First-principles data

tetragonal Hf4NbC4 (I4/m), point defect Mo_Nb, 1 in every 4 substituted by optPBE-vdW (remark: doubtful: it includes the strain energy of another functional's geometry) -> substitutional energy 0.75 eV
ThPtAl (P-62m), (10-10) surface, 6.2 Å film by HSE06 -> DOS near E_F (about ±0.2 eV) 0.748 states/eV per atom
triclinic In2Ga2P3As (P1), neutral point defect V_Ga (site 4 of 4), 32 atoms per supercell by LDA -> maximum site-projected spin moment 0.489 Bohr magnetons
(311)-oriented L12 PtCu3 surface, 6.6 Å thick film by vdW-DF3-opt2 (remark: doubtful: it includes the strain energy of another functional's geometry) -> surface energy γ 2.05 J m⁻²
orthorhombic TiIrGe (Pnma), neutral point defect Ti_Ge, 24 atoms per supercell by GGA-PBEsol -> DOS near E_F (about ±0.4 eV) 0.686 states/eV per atom
(100)-oriented tetragonal Ag2Sn surface (I4/mmm), 9.1 Å thick film by HISS+SOC (remark: doubtful: it includes the strain energy of another functional's geometry) -> surface energy γ 0.63 J m⁻²
K2LiInAs2 (Cmce) by GGA-PBEsol -> cell volume per atom 26.2 Å^3/atom [expt.: volume = 26.55 Å³/atom (diffraction)]
monoclinic Pb4Sn4S2TeSe5 (Pm) by vdW-DF3-opt1 -> alloy formation enthalpy from the R-3m parent compounds Pb2Sn2SSe3 and Pb2Sn2STe3 5.638 meV atom⁻¹